According to LDA, HfRu2Ti in P4/mmm, no. 123 (at the lattice parameters of HfRu2In) has a DOS near EF (about ±0.2 eV) of 0.267 states/eV per atom and an average vF of 6.373 10⁵ m/s.
Experiment gives K3BP2 (C2/c) a volume of 29.20 Å³/atom (diffraction). At the PBEsol level, K3BP2 in C2/c, no. 15 shows a volume of 28.1 Å³ per atom.
According to r²SCAN, Lu2AlSn3O6 in C2/m (on the lattice of Lu2ScSn3O6) (remark: without LO-TO splitting) has a top zone-centre optical mode of 555 cm-1.
According to LDA, Cs2CdS2 in Ibam, no. 72 has a volume of 32.1 Å³ per atom.